Simulation summary

formula; space group; case; method; atomic volume [Å^3/atom]; experiment
ordered Cs₀.₆Li₀.₄Br; Imm2; -; PET-OMAD-S (machine-learned potential); 32.5; -
TlSe-type InGaTe2; I4/mcm; at 2 GPa; MACE-MPA-0 (machine-learned potential); 29.3; -
V₂RhPt; P4/mmm; -; HISS; 13.4; -
Sc₂S; P3̄m1; -; HSE06; 20.7; -
Cu2HgSnSTe2Se; Cm; -; r2SCAN; 26.5; -
BeZn₃SeTeS₂; Pmm2; -; PBEsol; 20.5; -
AlB2P2As; I-4m2; +2% biaxial strain in the (001) plane; PBEsol; 15.4; -
2H-GaP; -; ε_biax = -0.75% in the (101̄0) plane; GFN1-xTB (tight binding); 22.3; unstrained GaP (F-43m): volume = 20.24 Å³/atom (diffraction)
Mo2SiP; Pmn21; -; PBEsol; 14.4; -
ordered Al₀.₇₅In₀.₂₅P₀.₂₅As₀.₂₅Sb₀.₅; Cm; -; HSE06; 26.6; -
W₄Rh; R3̄m; -; r²SCAN+SOC; 15.6; -
Cd₃SSe₂; Immm; -; PBEsol; 21.4; -
FrRbK2OI2; I4mm; -; SCAN+rVV10; 38.4; -
ordered La₃AsSb₀.₅P₀.₅Bi; C2/m; -; MACE-MPA-0 (machine-learned potential); 32.6; -
ordered CdS₀.₅Te₀.₅; P4̄m2; uniaxially strained by +2.4% along [100]; PET-MAD-S 1.6 (machine-learned potential); 30.2; -
Na2Pb2S3; C2/m; -; LC-ωPBE; 28.1; -
RbY₂InS₄; P6̄m2; -; CHGNet 0.3.0 (machine-learned potential); 27.0; -
ordered Sc₀.₅In₀.₂₅Al₀.₂₅N; R3̄m; uniaxially strained by +2% along [0001]; PBEsol; 10.9; -
wurtzite MgTe; P6₃mc; ε_biax = -1.5% in the (0001) plane; WC; 32.8; unstrained MgTe (P63mc): volume = 33.00 Å³/atom (diffraction)
Sc₃Sb; Pm3̄n; -; HSE06; 23.0; -
Zr5Pt3; P-4m2; -; PET-MAD-S 1.6 (machine-learned potential); 19.2; -
CsCdP; P6̄m2; -; HSE06; 33.0; -
Ti₅VNiPd; Pmm2; ε_biax = +1.5% in the (100) plane; PET-OMat-S (machine-learned potential); 15.4; -
Ti₄AlAg₃; I4/mmm; -; EAM (force field); 17.7; -
BaMgSbH; P3m1; -; WC; 24.5; -
Si7C; I-42m; at 2.5 GPa; GFN1-xTB (tight binding); 18.3; -
Mn₄C₅; I4/m; -; r2SCAN; 9.2; -
CaAu; Cmcm; -; SevenNet-l3i5 (machine-learned potential); 25.9; -
Mg₆ZnO₇; R3̄m; at 2 GPa; rigid-ion Morse (force field); 9.4; -
HfTiSi; P4/nmm; -; r2SCAN; 17.1; -
Ti₂Ru₃AgAl₂; I4̄m2; -; AM05; 14.1; -
Ti3TeO5; P31m; -; r²SCAN+D3(BJ)-ATM; 16.7; -